When LaPdGaAl₂ (Imm2) is calculated with r2SCAN+SOC, the volume per atom is 20.3 Å³/atom.

We ran r²SCAN on Zn₃AlGa₄ (R3̄m) and found that its volume per atom is 16.2 Å³/atom.

When GaSi2P (I-42d) is calculated with r²SCAN, the volume per atom is 20.0 Å³/atom.

We ran MACE-MPA-0 (machine-learned potential) on Zr₂Co₂Sn (Cmmm) and found that its volume per atom is 17.8 Å³/atom.

We ran GGA-PBEsol on VPdAu (C2/c) and found that its volume per atom is 14.6 Å³/atom.

When Mn6CoNiP8 (Cm) is calculated with GGA-PBEsol, the volume per atom is 11.1 Å³/atom.

When BaCa₃Au₂O₄Cl₂ (Pm) is calculated with TM, the volume per atom is 20.3 Å³/atom.

Experiment gives BaZrO3 (Pm-3m) a volume of 14.73 Å³/atom (diffraction). When BaZrO₃ (R3̄c) is calculated with PET-OMAD-S (machine-learned potential), the volume per atom is 14.6 Å³/atom.

In the lab, VPO5 (Pnma) shows a volume of 11.87 Å³/atom (diffraction). We ran rVV10 on VPO₅ (P4/nmm) and found that its volume per atom is 11.8 Å³/atom.

We ran r²SCAN on LaPt4In (F-43m) and found that its volume per atom is 19.0 Å³/atom.

When HgZn₂SSe₂ (P1) is calculated with LDA, the volume per atom is 22.5 Å³/atom.

Experiment gives BaTiO3 (Amm2) a volume of 12.87 Å³/atom (diffraction). We ran PET-MAD-S 1.6 (machine-learned potential) on BaTiO₃ (Amm2) and found that its volume per atom is 13.0 Å³/atom.

When HfTi₃In₂Al₂ (I4mm) is calculated with GGA-PBEsol, the volume per atom is 17.7 Å³/atom.

We ran r²SCAN on Pd₆ZnIn₅ (C2/m) and found that its volume per atom is 16.9 Å³/atom.

When Pd₈GaTe₂ (P1̄) is calculated with GGA-PBEsol (remark: doubtful: it relaxed to a cell whose proportions differ from the given one's by over 8%), the volume per atom is 16.2 Å³/atom.

When La₃RhPt₂In₃ (P6̄2m) is calculated with MACE-MPA-0 (machine-learned potential), the volume per atom is 24.1 Å³/atom.

We ran HSE on Cu₄Ni₂InSn (Imma) and found that its volume per atom is 13.7 Å³/atom.

When Sn2ZnO3 (Pmn21) is calculated with rVV10, the volume per atom is 19.4 Å³/atom.

We ran GGA-PBEsol on MoW₂Ni₃P₃ (Amm2) and found that its volume per atom is 12.0 Å³/atom.

We ran HSE on CsBrF (I4/mmm) and found that its volume per atom is 31.7 Å³/atom.

When Ca2RhF8 (C2/m) is calculated with HSE, the volume per atom is 13.6 Å³/atom.

When ScTi₂N₂ (Immm) is calculated with GGA-PBEsol, the volume per atom is 12.1 Å³/atom.

When Nb₄Ru₅Zn (P4/mmm) is calculated with GGA-PBEsol, the volume per atom is 15.0 Å³/atom.

When Au₃Ag₄In₂ (C2/m) is calculated with r²SCAN, the volume per atom is 18.3 Å³/atom.